When PtAgO2 [P2/m] is calculated with MACE-MPA-0 (machine-learned potential), the mean atomic volume is 14 Å³/atom. We ran N12 on SrCa3SiGe [Pm] and found that its mean atomic volume is 28 Å³/atom. We ran PET-OMat-S (machine-learned potential) on Sr2CaIr [Pnma] and found that its mean atomic volume is 34 Å³/atom. We ran r2SCAN meta-GGA on ordered Mg0.2Hg0.8S0.2Te0.4Se0.4 [Pm] and found that its mean atomic volume is 31 Å³/atom. When ordered SrPb2O2Br1.5Cl0.5 [P1] is calculated with r²SCAN+rVV10, the mean atomic volume is 25 Å³/atom. When RhZnSn [F-43m] is calculated with PET-OMAD-S (machine-learned potential), the mean atomic volume is 18 Å³/atom. When SrCa2Zn8Ga [R-3m] is calculated with HSE06 hybrid DFT, the mean atomic volume is 20 Å³/atom. Experiment gives V2O3 (R-3c) a volume of 9.86 Å³/atom (diffraction). When corundum-type V2O3 [R-3c] is calculated with PET-OMat-S (machine-learned potential), the mean atomic volume is 11 Å³/atom.